First-principles data

Task: estimate the BEEF-vdW result for MoOCl₃ [C2].
Answer: largest spin moment on one atom 0.785 μB

Task: estimate the M06-SX result for K₂FeNiCl₆ [C2].
Answer: largest spin moment on one atom 3.641 μB

Task: estimate the HSEsol result for the (100) surface of Rb2RuCl5Br [I4mm] (10.6 Å film).
Answer: largest spin moment on one atom 1.547 μB

Q: What does r2SCAN+D3(BJ)-ATM give for Zr₆Si₂O₁₅F [P1] (dopants close together)?
A: The largest spin moment on one atom is 0.420 μB.

Task: estimate the r2SCAN+rVV10 result for Tl3CoCl5 [I4/mcm].
Answer: largest spin moment on one atom 2.525 μB

Q: What does DFT-PBEsol give for Zn₂CrAl₃O₈ [R3̄m]?
A: The largest spin moment on one atom is 2.518 μB.

Q: What does MS-PBEl give for NpO [Fm3̄m]?
A: The largest spin moment on one atom is 3.321 μB.

Q: What does DFT-PBEsol give for Mn substituting for Fe in Ba2RuFeO6 [Fm-3m] (1 in 4) (remark: not the ground state)?
A: The largest spin moment on one atom is 3.434 μB.

Q: What does hybrid DFT (HSE06) give for SrLaCoH₆ [F4̄3m]?
A: The largest spin moment on one atom is 1.430 μB.

Q: What does hybrid DFT (HSE06) give for a (111)-cut slab of MoO₂ (approx. thickness 8 Å, S instead of the outermost O)?
A: The largest spin moment on one atom is 1.418 μB.

Task: estimate the hybrid DFT (HSE06) result for a neutral Y vacancy in a sheet of YHBrI (36-atom cell) (remark: doubtful: differences from other cells or methods may come from unequal k-meshes, smearings or other settings).
Answer: largest spin moment on one atom 0.497 μB

Q: What does DFT (r2SCAN) give for a CsUAuTe₃(1 1 0) slab [Cmcm] (12.5 Å thick film)?
A: The largest spin moment on one atom is 2.264 μB.

Q: What does DFT (r2SCAN) give for K₂RuF₂Cl₄ [C2/m]?
A: The largest spin moment on one atom is 1.298 μB.

Task: estimate the DFT (r2SCAN) result for Y₃VO₆ [R3̄].
Answer: largest spin moment on one atom 1.681 μB

Q: What does r2SCAN+D3(BJ) give for BaCaRu₂O₈ [P1̄]?
A: The largest spin moment on one atom is 0.913 μB.

Task: estimate the optPBE-vdW result for a Fe₂P₂O₇(0 1 0) slab [C2/m] (8.0 Å thick film).
Answer: largest spin moment on one atom 3.561 μB

Task: estimate the DFT (r2SCAN) result for a Li₂TlMnBr₆(1 0 0) slab [P1̄] (5.2 Å thick film).
Answer: largest spin moment on one atom 3.923 μB

Q: What does MGGAC give for InCdTiCl₆ [P312]?
A: The largest spin moment on one atom is 0.926 μB.

Q: What does LDA+U give for Mg2FeTaO6 [R3] (remark: not the ground state)?
A: The largest spin moment on one atom is 4.145 μB.

Task: estimate the DFT-PBEsol result for a CrN₂(112̄0) slab [P6̄m2] (6.7 Å thick film).
Answer: largest spin moment on one atom 1.786 μB

Task: estimate the r2SCAN+rVV10 result for NiPSe₃ [C2/m] (remark: not the ground state).
Answer: largest spin moment on one atom 1.363 μB

Task: estimate the PBEsol+SOC result for FePd₂O₆ [P3̄1m].
Answer: largest spin moment on one atom 1.782 μB and largest orbital moment on one atom, in size 0.122 μB

Q: What does DFT-PBEsol give for a Mn-for-Si substitution (Mn(Si)) in HfPtSi [Pnma] (substituted fraction x = 1/8)?
A: The largest spin moment on one atom is 2.731 μB.

Task: estimate the WC result for Ba₂MnTe₃ [Pnma] (remark: not the ground state).
Answer: largest spin moment on one atom 4.359 μB

Task: estimate the hybrid DFT (HSE06) result for Cu₃Nb₂O₈ [P1̄] (remark: not the ground state).
Answer: largest spin moment on one atom 0.759 μB
Experiment gives it an ordered moment of 0.69 μB (triclinic, polar helicoidal magnetic phase, powder, for Cu, 1.6 K).

Task: estimate the DFT (LDA) result for orthorhombic BiCrO₃ (remark: not the ground state).
Answer: largest spin moment on one atom 2.949 μB
In experiments on BiCrO3 (monoclinic distorted perovskite, C2/c), the ordered moment is 2.55 μB (powder, for Cr, neutron diffraction).

Task: estimate the DFT (r2SCAN) result for a sheet of AuCoF6.
Answer: largest spin moment on one atom 2.996 μB

Task: estimate the DFT (r2SCAN) result for Cs₂NaTiCl₆ [Fm3̄m].
Answer: largest spin moment on one atom 0.885 μB

Task: estimate the LDA+U result for tavorite-type HFeSO5 [C2/c] (remark: not the ground state).
Answer: largest spin moment on one atom 4.413 μB
When HFeSO5 (Pnma) is measured, the ordered moment is 4.55 μB (for Fe, 4.2 K, neutron powder diffraction).

Q: What does DFT (r2SCAN) give for Al substituting for Si in ZnIn6SiN8 [P-42m] (1 in 4)?
A: The largest spin moment on one atom is 0.065 μB.

Task: estimate the LDA+U result for a TiVO₄(0 0 1) slab [P2₁/m] (17.9 Å thick film).
Answer: largest spin moment on one atom 0.994 μB

Task: estimate the HISS result for the (001) surface of Rb2VSe5 [C2] (4.9 Å film) (remark: not the ground state).
Answer: largest spin moment on one atom 1.225 μB